ordered Sr0.25Ca0.75Ge [Cm], uniaxial strain ε = +2% along [100] by HSE12s => volume 26.3 Å³/atom
Y2SbO2 [I4/mmm] by PBEsol => volume 19.1 Å³/atom
InP by r2SCAN => volume 25.8 Å³/atom [expt.: volume 25.03 Å³/atom (diffraction)]
Ag2CdGeSeTe3 [Cm], -1% uniaxial strain along [100] by HSE06 => volume 30.8 Å³/atom
YPdZnGa2 [I-4m2] by r2SCAN+SOC => volume 18.1 Å³/atom
AlTlBiAsTe4 [P2/m] by PBEsol => volume 29.3 Å³/atom
ScAlO3 [Pmn21] by BLYP => volume 17.2 Å³/atom [expt.: ScAlO3 (Pnma): volume 9.30 Å³/atom (293 K, diffraction)]
α-Ti, -2.4% biaxial strain parallel to (10-10) by vdW-DF => volume 17.4 Å³/atom [expt.: unstrained Ti (P63/mmc): volume 17.66 Å³/atom (diffraction)]